Calculated properties

Calculations on Y3CF5 (space group P-62m, no. 189) (4 GPa) with PET-OMAD-S (machine-learned potential) yield a V/N of 13 A^3/atom. With PBEsol, we obtain for w-BN (ε_biax = +0.8% in the (11-20) plane) a V/N of 6 A^3/atom. When unstrained BN (F-43m) is measured, the volume is 5.91 Å³/atom (diffraction). With PBEsol, we obtain for NbWCr2N2 (space group P4/nmm, no. 129) (ε_biax = -0.75% in the (100) plane) a V/N of 11 A^3/atom. With PBEsol, we obtain for ZnSiO3 (space group Imm2, no. 44) (relaxed from the Cm phase) a V/N of 9 A^3/atom. In experiments on ZnSiO3 (C2/c), the volume is 11.05 Å³/atom (diffraction). With PBEsol, we obtain for EuSiCO (space group P3m1) a V/N of 16 A^3/atom. With PBEsol, we obtain for Mn9InGa2 (space group P-62m) (-1% biaxial strain in the (0001) plane) (remark: doubtful) a V/N of 12 A^3/atom. Calculations on Cd2HgS2Se (space group Imm2, no. 44) with Stillinger-Weber (force field) yield a V/N of 26 A^3/atom. With PBEsol, we obtain for Bi3AlO6 (space group Imm2, no. 44) a V/N of 14 A^3/atom. Calculations on VFeC (space group P3m1) with SevenNet-0 (machine-learned potential) yield a V/N of 10 A^3/atom. Calculations on BaPbZr2O6 (space group Pmm2, no. 25) (ε_biax = +1.5% in the (100) plane) with PBEsol yield a V/N of 15 A^3/atom. With PET-OMat-S+D3(BJ) (machine-learned potential), we obtain for In2SeS (space group P63mc, no. 186) a V/N of 28 A^3/atom. Calculations on SnNbSe2Te2 (space group P3m1, no. 156) with rev-vdW-DF2 yield a V/N of 28 A^3/atom. With PBE, we obtain for Ag3CuI4 (space group P-43m, no. 215) (ε_biax = +2.4% in the (110) plane) a V/N of 35 A^3/atom. Calculations on PbTiN2 (space group P4/nmm) with CHGNet 0.3.0 (machine-learned potential) yield a V/N of 15 A^3/atom. With Tersoff (force field), we obtain for SiGe (space group Amm2, no. 38) a V/N of 21 A^3/atom. Calculations on Cd3TeS2 (space group Cmc21, no. 36) (under uniaxial strain of +1.2% in the [100] direction) with Stillinger-Weber (force field) yield a V/N of 28 A^3/atom. With PW91, we obtain for CaMnBi2 (space group P4/nmm) (remark: not the ground state) a V/N of 28 A^3/atom. When it is measured, the volume is 28.05 Å³/atom (diffraction). With optB88-vdW, we obtain for RuIrGeSi (space group P4mm, no. 99) (ε_biax = -0.5% in the (001) plane) a V/N of 14 A^3/atom. With PBEsol, we obtain for PbSnSeTe (space group R3m, no. 160) a V/N of 30 A^3/atom. With PBEsol, we obtain for LiHfZr2 (space group Pmm2, no. 25) (6 GPa) a V/N of 19 A^3/atom. With LDA, we obtain for WTi3O8 (space group Cm, no. 8) a V/N of 11 A^3/atom. Calculations on W3MoO12 (space group P4, no. 75) (ε_biax = +0.75% in the (001) plane) with PBE yield a V/N of 14 A^3/atom. Calculations on MnFePdNi (space group Pmmm, no. 47) with PET-OMat-S (machine-learned potential) yield a V/N of 13 A^3/atom. Calculations on MgHf2Ti (space group Pmm2, no. 25) with SevenNet-0 (machine-learned potential) yield a V/N of 21 A^3/atom.